ZrTiNi2 (Pm); AM05; average DOS within approximately ±0.2 eV of the Fermi level 0.744 states/eV per atom; mean Fermi velocity ⟨v$_{F}$⟩ 2.342 10⁵ m/s
cadmium zinc selenide Cd$_{4}$ZnSe$_{5}$ (I$\bar{4}$m2), -0.8% uniaxial strain parallel to [001]; GGA-PBEsol; computed VBM–CBM gap 0.57 eV
tin selenide SnSe$_{2}$, isolated sheet, under an in-plane biaxial strain of +1.5%; HSE; computed VBM–CBM gap 1.56 eV
L10 FePd (P4/mmm); GGA-PBEsol; lattice parameter a 2.663 Å; lattice parameter c 3.710 Å; calculated density 10.24 g cm⁻³; ⟨d$_{NN}$⟩ 2.643 Å; shortest Pd nearest-neighbour distance 2.643 Å; maximum first-shell bond length around palladium 2.663 Å [measured: a = 2.73, c = 3.73 Å (L1_0, small primitive tetragonal cell)]
TaNb2P3 (Cm); MS2 (remark: doubtful: it includes the strain energy of another functional's geometry); formation energy -0.99 eV per atom
zinc-blende PbTe; GGA-PBEsol (remark: doubtful: it includes the strain energy of another functional's geometry); formation energy -0.09 eV per atom [measured: PbTe (Fm-3m): formation enthalpy -70.7 kJ/mol (298 K)]
BaBiO2Br (I4mm); GGA-PBEsol; lattice parameter a 4.058 Å; lattice parameter c 13.45 Å; calculated density 6.872 g cm⁻³; ⟨d$_{NN}$⟩ 2.545 Å
NbSiC$_{2}$ (P3m1), +0.75% uniaxial strain parallel to [1$\bar{1}$00]; GGA-PBEsol; average DOS within approximately ±0.4 eV of the Fermi level 0.409 states/eV per atom; strain energy per atom 0.555 meV per atom; uniaxial normal stress (compression negative) 2.183 GPa
W$_{2}$Mo$_{2}$SSe$_{7}$ (P3m1), (0001) plane strained biaxially by -2.4%, remaining dimensions unchanged; PBE+D3(BJ) (remark: doubtful); direction-averaged hole mass m$_{h}$ (harmonic mean) 1.315 m_0
α-Ga2O3 (R-3c), at 6 GPa; PBE+D3(BJ); atomic volume 9.8 Å³ per atom [measured: Ga2O3 (C2/m) at ambient pressure: volume 10.44 Å³/atom (273 K, diffraction)]
monoclinic HfO2 (P21/c), -1.5% uniaxial strain along [010]; PET-OMAD-S (machine-learned potential); strain energy per atom 1.990 meV per atom; uniaxial normal stress (compression negative) -3.363 GPa
orthorhombic Mg4SSeTe2 (Imm2, No. 44); DFT-LDA (remark: doubtful: it includes the strain energy of another functional's geometry); formation energy -1.10 eV per atom
CuO (P4/nmm); vdW-DF2; average DOS within approximately ±0.4 eV of the Fermi level 0.525 states/eV per atom; ω$_{max}$(Γ) of the simulation cell 525.2 1/cm
InGaN2 (Pmn21), -2% biaxial strain in the (001) plane; GFN1-xTB (tight binding); atomic volume 14.5 Å³ per atom
KGeI3 (R3m); GGA-PBEsol; effective mass of electrons 0.16 m_0
SnGeS$_{4}$ (P$\bar{3}$m1), [11$\bar{2}$0], [0001] shear strain component = +2.25%; mBJ (remark: doubtful); direction-averaged hole mass m$_{h}$ (harmonic mean) 1.038 m_0
RhCo$_{2}$Ni intermetallic (P3m1); GGA-PBEsol; average DOS within approximately ±0.2 eV of the Fermi level 1.154 states/eV per atom; mean Fermi velocity ⟨v$_{F}$⟩ 2.815 10⁵ m/s; spin polarization near E$_{F}$ -40.40 %; largest local magnetic moment (spin contribution) 1.776 μB
CsCl-type CsAu, +1.2% uniaxial strain parallel to [001]; r2SCAN+D3(BJ); atomic volume 37.7 Å³ per atom [measured: unstrained CsAu (Pm-3m): volume 38.71 Å³/atom (diffraction)]
SnSb (P4/mmm); r²SCAN (remark: doubtful); mean Fermi velocity ⟨v$_{F}$⟩ 11.99 10⁵ m/s
Cu2NiSn (Fm-3m); PET-OMat-S (machine-learned potential); atomic volume 13.9 Å³ per atom [measured: volume 13.26 Å³/atom (diffraction)]
Ga$_{4}$As$_{3}$Sb (Pmm2); r²SCAN; atomic volume 24.2 Å³ per atom
cubic SnRuSr2O6 (Fm-3m, cubic); RPBE; magnetic moment per atom 0.20 μ_B/atom
Cs$_{2}$AuPI$_{6}$ (P4/mmm); GGA-PBEsol; atomic volume 36.7 Å³ per atom
Be2Hf2AlSb (P-6m2), -1.6% biaxial strain in the (0001) plane; DFT-LDA; lattice parameter a 3.853 Å; lattice parameter c 7.165 Å; calculated density 9.439 g cm⁻³; ⟨d$_{NN}$⟩ 2.419 Å; shortest Hf nearest-neighbour distance 2.807 Å; maximum first-shell bond length around hafnium 2.907 Å
potassium rubidium hydride KRbH$_{2}$ (P4/mmm); WC+SOC; direction-averaged hole mass m$_{h}$ (harmonic mean) 0.444 m_0
hafnium zirconium molybdenum nitride Hf$_{2}$Zr$_{3}$MoN$_{6}$ (Cm), biaxially strained by -0.75% in the (100) plane; GGA-PBE; average DOS within approximately ±0.4 eV of the Fermi level 0.363 states/eV per atom; strain energy per atom 2.059 meV per atom; average of the two in-plane principal stresses (tension taken as positive) -3.605 GPa
Co$_{5}$Ga$_{3}$Al$_{2}$ intermetallic (R$\bar{3}$m); MACE-MPA-0 (machine-learned potential); compression modulus 184 GPa
A15 V$_{3}$Ge (Pm$\bar{3}$n), +2% uniaxial strain parallel to [111]; r²SCAN; atomic volume 13.4 Å³ per atom [measured: unstrained V3Ge (Pm-3n): volume 13.55 Å³/atom (diffraction)]
lanthanum zinc silicide LaZn$_{2}$Si$_{2}$ (Imm2); GGA-PBE; atomic volume 19.0 Å³ per atom
SiC (R-3m); GFN1-xTB (tight binding); average DOS within approximately ±0.2 eV of the Fermi level 0.228 states/eV per atom
Mn$_{2}$Co$_{4}$InAl intermetallic (R$\bar{3}$m); DFT-LDA; magnetic moment per atom 1.03 μ_B/atom
W$_{3}$VGeSi$_{7}$ (I4mm); r²SCAN; average DOS within approximately ±0.4 eV of the Fermi level 0.242 states/eV per atom